First-principles data

HSE run on HfGeO4 [#88] finished: V/N = 10.3 Å^3/atom [experiment: volume 10.34 Å³/atom (diffraction)]
r²SCAN run on SnCl2·H2O [#62] finished: V/N = 18.4 Å^3/atom
GGA-PBE run on RbNbMoO6 [#160] finished: V/N = 14.6 Å^3/atom
r2SCAN+rVV10 run on orthorhombic SiP2 [Pnma] finished: V/N = 20.6 Å^3/atom [experiment: SiP2 (Pa-3): volume 15.36 Å³/atom (diffraction)]
r²SCAN run on cubic LaAlO3 [Pm-3m] finished: V/N = 10.9 Å^3/atom [experiment: volume 11.08 Å³/atom (diffraction)]
r²SCAN run on CaNiN [P42/mmc] finished: V/N = 14.6 Å^3/atom [experiment: volume 14.98 Å³/atom (diffraction)]
r²SCAN run on RbGeClF3 [Cm] finished: V/N = 20.5 Å^3/atom
r²SCAN run on RbGeBrCl2 [#33] finished: V/N = 32.2 Å^3/atom
r2SCAN+rVV10 run on Rb2HfF6 [#164] finished: V/N = 16.5 Å^3/atom [experiment: volume 17.43 Å³/atom (diffraction)]
r2SCAN+rVV10 run on ScTeCl [#131] finished: V/N = 30.0 Å^3/atom
GGA-PBEsol run on Sc3MoAl3Ge2 [#189] finished: V/N = 17.6 Å^3/atom
r²SCAN run on ZrCl [#166] finished: V/N = 23.6 Å^3/atom [experiment: volume 22.37 Å³/atom (diffraction)]
r²SCAN run on SrGeP2 [I-42d] finished: V/N = 24.3 Å^3/atom
r²SCAN run on alpha-GaPO4 [#152] finished: V/N = 12.8 Å^3/atom [experiment: volume 12.74 Å³/atom (293 K, diffraction)]
r²SCAN run on Y5Ir3 [#193] finished: V/N = 23.4 Å^3/atom
r²SCAN run on Sr2ZrTeO6 [#148] finished: V/N = 14.5 Å^3/atom